Computed values

| Formula | Symmetry | Theory | Shear modulus [GPa] | Young's modulus [GPa] | Poisson ratio | Density [g/cm³] | Hydrostatic bulk modulus [GPa] | Universal anisotropy index | experimental value |
|---|---|---|---|---|---|---|---|---|---|
| CoMgNaH₆ | F4̄3m, #216 | r2SCAN meta-GGA | 40.3 | 98.0 | 0.22 | 2.64 | 57.9 | 0.02 | - |
| AuAgSc₃ | Cmcm, #63 | r2SCAN meta-GGA | 35.7 | 94.1 | 0.32 | 7.06 | 86.1 | 0.57 | - |
| AgPSe₄ | P1̄, #2 | r²SCAN+rVV10 | 7.2 | 18.6 | 0.29 | 4.44 | 11.4 | 6.4 | - |
| InAgLa₂ | P4/mmm, #123 | r2SCAN meta-GGA | 18.1 | 48.7 | 0.34 | 7.08 | 51.5 | 1.6 | - |
| V₂Pd₃S₈ | P3̄m1, #164 | r²SCAN+rVV10 | 10.0 | 25.9 | 0.29 | 3.91 | 20.5 | 0.40 | - |
| KCuZrF7 | Cmcm | r2SCAN meta-GGA | 23.6 | 62.4 | 0.32 | 4.06 | 54.9 | 2.3 | - |
| In₄Pd₂Ho₅ | Pbam, #55 | r2SCAN meta-GGA | 38.9 | 99.5 | 0.28 | 9.50 | 74.8 | 0.39 | - |
| TaBaO₃ | Pm3̄m, #221 | r2SCAN meta-GGA | 100 | 256 | 0.28 | 8.88 | 196 | 0.29 | - |
| AlGaZn₂La₄ | R3̄m, #166 | r2SCAN meta-GGA | 26.7 | 68.1 | 0.28 | 6.02 | 50.4 | 0.68 | - |
| Pt₃YB | P4mm, #99 | r2SCAN meta-GGA | 62.9 | 170 | 0.35 | 14.4 | 195 | 0.65 | bulk modulus 185 GPa (synchrotron powder XRD in a diamond anvil cell with He) |
| Pd₃Ca₄Si | Pmm2, #25 | r2SCAN meta-GGA | 19.9 | 52.5 | 0.32 | 4.36 | 47.0 | 0.58 | - |
| Mg₂Sc₇ | P3̄1m, #162 | r2SCAN meta-GGA | 23.8 | 61.9 | 0.30 | 2.72 | 51.5 | 4.7 | - |
| Au₄Ca₂SrBa | R3̄m, #166 | r2SCAN meta-GGA | 14.3 | 37.6 | 0.31 | 8.01 | 27.4 | 1.6 | - |
| GaZnRhSc | F4̄3m, #216 | r2SCAN meta-GGA | 37.3 | 103 | 0.38 | 7.76 | 139 | 21 | - |
| Ga₃Zr₂Mg₃ | Pmmm, #47 | r2SCAN meta-GGA | 61.0 | 147 | 0.21 | 5.18 | 83.1 | 0.19 | - |
| ThFe5 | P6/mmm | r2SCAN meta-GGA | 58.3 | 152 | 0.30 | 9.27 | 127 | 0.31 | - |
| Pt₁₂IrRh₃ | P4/mmm, #123 | r2SCAN meta-GGA | 85.3 | 230 | 0.35 | 19.8 | 258 | 0.26 | - |
| C3H5CdNO2S | P212121 | r²SCAN+rVV10 | 18.7 | 48.0 | 0.28 | 3.07 | 35.4 | 0.39 | - |
| Ag₄MgLa₅ | P4/mmm, #123 | r2SCAN meta-GGA | 16.7 | 45.0 | 0.35 | 6.71 | 48.5 | 1.2 | - |
| NbCu₂GdSr₂O₈ | I4/mcm, #140 | r2SCAN meta-GGA | 79.3 | 201 | 0.27 | 6.52 | 140 | 0.46 | - |
| IrFeBa₂O₆ | P3̄m1, #164 | r²SCAN+U | 70.5 | 182 | 0.29 | 7.64 | 143 | 0.12 | - |
| Zn₃Zr₁₂Sc | P4/mmm, #123 | r2SCAN meta-GGA | 44.3 | 115 | 0.29 | 6.53 | 92.2 | 0.40 | - |
| AlMgCu₂Te₄ | I4̄2m, #121 | r²SCAN+rVV10 | 12.7 | 35.3 | 0.39 | 5.11 | 52.8 | 0.73 | - |
| Ga₂NbTi₃C₂ | P3m1, #156 | r2SCAN meta-GGA | 119 | 286 | 0.20 | 6.02 | 161 | 0.03 | - |